Simulation summary

When AlBiO3 (Cm, No. 8) is calculated with DFT-PBEsol, the ρ is 7.314 g/cc, the average nearest-neighbour interatomic distance is 1.953 Å, the cell length a is 11.75 Å, the b lattice parameter is 3.535 Å, the cell length c is 7.450 Å and the lattice parameter β (conventional cell) is 123.6 degrees. Experiment gives AlBiO3 (perovskite, R3c) a density of 8.201 g/cm³ (from unit-cell volume).
When SnZn3Hf4O12 (Im-3) (+1.6% uniaxial strain along [110]) is calculated with DFT-PBEsol, the ρ is 8.569 g/cc, the average nearest-neighbour interatomic distance is 2.080 Å, the minimum first-shell distance around O is 2.006 Å, the longest O bond length in the first coordination shell is 2.084 Å and the avg. transverse strain ε_T is -0.515 %.
We ran DFT-PBEsol on Ga3In3P4Sb2 (Cm, No. 8) and found that its ρ is 5.021 g/cc, its average nearest-neighbour interatomic distance is 2.453 Å, its cell length a is 15.36 Å, its b lattice parameter is 4.160 Å, its cell length c is 9.919 Å and its lattice parameter β (conventional cell) is 106.0 degrees.
When Li2Mg3F8 (R-3m) is calculated with rev-vdW-DF2, the ρ is 2.680 g/cc, the average nearest-neighbour interatomic distance is 1.986 Å, the cell length a is 5.925 Å, the cell length c is 14.60 Å and the average distance from the Mg site to its 6 nearest neighbors is 1.989 Å.
When InGa2Al3P6 (P31m) is calculated with DFT-PBE, the ρ is 3.326 g/cc, the average nearest-neighbour interatomic distance is 2.397 Å, the cell length a is 6.817 Å, the cell length c is 6.464 Å and the average distance from the P site to its 4 nearest neighbors is 2.417 Å.
We ran PBE+D3(BJ) on Sb2Sc2Se3Te3 (Pm, No. 6) and found that its ρ is 6.242 g/cc, its average nearest-neighbour interatomic distance is 2.842 Å, its cell length a is 11.35 Å, its b lattice parameter is 3.921 Å, its cell length c is 11.39 Å and its lattice parameter β (conventional cell) is 90.51 degrees.
When Zr3TiSiAl3 (Pm, No. 6) is calculated with DFT-PBE, the ρ is 4.925 g/cc, the average nearest-neighbour interatomic distance is 2.837 Å, the cell length a is 5.969 Å, the b lattice parameter is 2.972 Å, the cell length c is 8.184 Å and the lattice parameter β (conventional cell) is 90.06 degrees.
When B20 RuGe is calculated with DFT-PBE, the ρ is 9.850 g/cc, the average nearest-neighbour interatomic distance is 2.469 Å, the cell length a is 4.893 Å and the average distance from the Ru site to its 13 nearest neighbors is 2.799 Å. As measured, it has a = 4.846 Å (FeSi type, x-ray diffraction).
When ThO2 (Fm-3m) (+1% biaxial strain in the (001) plane) is calculated with DFT-r2SCAN, the ρ is 9.839 g/cc, the average nearest-neighbour interatomic distance is 2.437 Å, the minimum first-shell distance around Th is 2.437 Å, the longest Th bond length in the first coordination shell is 2.437 Å and the ε_zz (z normal to the (001) plane) is -0.598 %. In experiments on unstrained ThO2 (CaF2 type, Fm-3m), the density is 9.87 g/cm³.
We ran rev-vdW-DF2 on PbCdBr4 (P2/m) and found that its ρ is 5.507 g/cc, its average nearest-neighbour interatomic distance is 2.863 Å, its cell length a is 6.261 Å, its b lattice parameter is 4.156 Å, its cell length c is 7.408 Å and its lattice parameter β (conventional cell) is 91.12 degrees.
We ran DFT-PBEsol on Cu2ScGaO4 (P-3m1) and found that its ρ is 5.413 g/cc, its average nearest-neighbour interatomic distance is 1.881 Å, its cell length a is 3.085 Å, its cell length c is 11.38 Å and its average distance from the Sc site to its 6 nearest neighbors is 2.074 Å.
We ran DFT-PBEsol on CsCl-type titanium aluminide and found that its ρ is 3.956 g/cc, its average nearest-neighbour interatomic distance is 2.733 Å, its cell length a is 3.155 Å and its average distance from the Ti site to its 8 nearest neighbors is 2.733 Å. As measured, TiAl (P4/mmm) has a density of 3.9 g/cm³.
When Pt3Cd3Ga2 (Pm) is calculated with DFT-PBE, the ρ is 11.01 g/cc, the average nearest-neighbour interatomic distance is 2.643 Å, the cell length a is 5.078 Å, the b lattice parameter is 4.178 Å, the cell length c is 7.549 Å and the lattice parameter β (conventional cell) is 90.73 degrees.
When CdMnZnS3 (Imm2) is calculated with DFT-PBEsol (remark: not the ground state), the ρ is 4.217 g/cc, the average nearest-neighbour interatomic distance is 2.383 Å, the cell length a is 3.924 Å, the b lattice parameter is 3.929 Å, the cell length c is 16.80 Å and the average distance from the S site to its 4 nearest neighbors is 2.413 Å.
When Ga (Cmce) is calculated with DFT-PBE, the ρ is 5.702 g/cc, the average nearest-neighbour interatomic distance is 2.535 Å, the cell length a is 4.574 Å, the b lattice parameter is 7.744 Å, the cell length c is 4.586 Å and the shortest distance between gallium and a neighbouring atom is 2.535 Å. As measured, it has a density of 5.9 g/cm³ (orthorhombic, 293 K) and a = 4.521, b = 7.662, c = 4.527 Å (293 K, on the paper's own axes).
When γ-germanium nitride (Fd-3m, No. 227) is calculated with DFT-r2SCAN, the ρ is 6.542 g/cc, the average nearest-neighbour interatomic distance is 1.923 Å, the cell length a is 8.224 Å and the shortest distance between germanium and a neighbouring atom is 1.896 Å. As measured, Ge3N4 (Fd-3m) has a density of 6.57 g/cm³ (γ, spinel) and a = 8.213 Å (powder, X-ray diffraction).
When VWSeTe3 (P3m1, No. 156) is calculated with rev-vdW-DF2, the ρ is 8.031 g/cc, the average nearest-neighbour interatomic distance is 2.656 Å, the cell length a is 3.487 Å, the cell length c is 13.67 Å and the average distance from the W site to its 6 nearest neighbors is 2.656 Å.
We ran DFT (LDA) on YScO3 (R-3, No. 148) and found that its ρ is 4.844 g/cc, its average nearest-neighbour interatomic distance is 2.083 Å, its cell length a is 5.470 Å, its cell length c is 14.44 Å and its average distance from the Y site to its 6 nearest neighbors is 2.253 Å. When YScO3 (perovskite, Pnma) is measured, the density is 4.931 g/cm³ (from unit-cell volume).
When ordered Ga0.4Al0.6Sb (C2, No. 5) is calculated with DFT-PBEsol, the ρ is 4.760 g/cc, the average nearest-neighbour interatomic distance is 2.653 Å, the cell length a is 13.73 Å, the b lattice parameter is 6.139 Å, the cell length c is 9.707 Å and the lattice parameter β (conventional cell) is 135.0 degrees.
We ran DFT-PBEsol on GeHf2N4 (Pm, No. 6) and found that its ρ is 7.815 g/cc, its average nearest-neighbour interatomic distance is 1.947 Å, its cell length a is 8.085 Å, its b lattice parameter is 3.362 Å, its cell length c is 8.512 Å and its lattice parameter β (conventional cell) is 116.9 degrees.
When HgZnS2 (P3m1) is calculated with DFT-PBEsol, the ρ is 6.172 g/cc, the average nearest-neighbour interatomic distance is 2.378 Å, the cell length a is 3.948 Å, the cell length c is 6.578 Å and the average distance from the S site to its 4 nearest neighbors is 2.440 Å.
We ran DFT-PBEsol on ordered Sn1.5Ge0.5C (Imm2, No. 44) and found that its ρ is 6.455 g/cc, its average nearest-neighbour interatomic distance is 2.261 Å, its cell length a is 3.759 Å, its b lattice parameter is 11.44 Å, its cell length c is 5.418 Å and its mean radius of the first coordination shell around the tin site is 2.224 Å.
We ran DFT (LDA) on ordered Cd0.5Zn0.5S (P-4m2, No. 115) and found that its ρ is 4.790 g/cc, its average nearest-neighbour interatomic distance is 2.349 Å, its cell length a is 3.876 Å, its cell length c is 5.582 Å and its average distance from the S site to its 4 nearest neighbors is 2.391 Å.
When Cu3Au-type InPt3 is calculated with DFT-PBE, the ρ is 17.52 g/cc, the average nearest-neighbour interatomic distance is 2.863 Å, the cell length a is 4.049 Å and the average distance from the Pt site to its 12 nearest neighbors is 2.863 Å. When InPt3 (Pm-3m) is measured, the density is 18.33 g/cm³ (yixunite, given as specific gravity) and a = 3.99 Å (Cu3Au type).